Calculated properties

compound; space group; system; expt.; functional; remark; volume [Å³ per atom]
ordered InZrSe1.5S1.5; Pm; +1% biaxial strain in the (001) plane; -; PET-OMat-S (machine-learned potential); -; 26.5
AlRbS2; Ama2; -; -; DFT-LDA; -; 28.8
Te5Zr; Cmcm; -; -; r2SCAN+D3(BJ); -; 33.7
AgCo8NiPt2; P2/m; -2% uniaxial strain along [010]; -; r2SCAN meta-GGA; -; 12.3
Ru6Si5Ti; Cmmm; -; -; PET-OMat-S (machine-learned potential); -; 12.9
Au9In4; P-43m; -1.5% biaxial strain in the (001) plane; unstrained Au9In4 (P-43m): volume 18.34 Å³/atom (diffraction); DFT (PBEsol); -; 18.2
BaNa2GeSSe3; P1; -; -; HSE06 hybrid DFT; -; 26.5
TaV8; I4/mmm; +1.5% biaxial strain in the (001) plane; -; DFT (PBEsol); -; 13.8
Cu2TaW3; Cmmm; -1.5% uniaxial strain along [010]; -; EAM (force field); doubtful: it relaxed to a cell whose proportions differ from the given one's by over 8%; 15.3
Mo2O8Zr; C2/m; -; Mo2O8Zr (C2/c): volume 13.00 Å³/atom (diffraction); PET-MAD-S 1.6+D3(BJ) (machine-learned potential); -; 14.6
Co3Cu2NiPd2; P-4m2; -; -; r2SCAN meta-GGA; -; 12.2
AuFeSb4; P2/m; +1.5% biaxial strain in the (001) plane; -; r2SCAN meta-GGA; -; 23.5
BiNa2O4Y; P2/m; -; -; OFR2; -; 14.2
C2HgN2Se2; C2/m; at 2 GPa; -; DFT-LDA; -; 17.3
NbPt3; Pm-3m; -0.75% uniaxial strain along [001]; unstrained NbPt3 (P21/m): volume 15.35 Å³/atom (diffraction); SOGGA; -; 15.2
NiO6VY2; R-3; -; -; MACE-MPA-0 (machine-learned potential); -; 11.6
CdCl6Os; R-3; -; -; DFT (PBEsol); -; 22.4
FeRu4In5; P4/mmm; at 2.5 GPa; -; MACE-MPA-0 (machine-learned potential); -; 16.6
Hg3Mg2S6Zn; P3m1; -; -; DFT (PBEsol); -; 23.4
Sc6SeTe8; P3m1; -; -; rev-vdW-DF2; -; 28.9
beta-SnSe; Cmcm; at 2 GPa; SnSe (Fm-3m) at ambient pressure: volume 27.27 Å³/atom (diffraction); r2SCAN+rVV10; -; 25.2
orthorhombic Sb2Se3; -; -; volume 27.09 Å³/atom (diffraction); rev-vdW-DF2; -; 27.4
epsilon-NNi3; -; -1% uniaxial strain along [11-20]; -; PET-MAD-S 1.6 (machine-learned potential); -; 9.6
Cu3Li; Pm-3m; -; -; SevenNet-0 (machine-learned potential); -; 11.9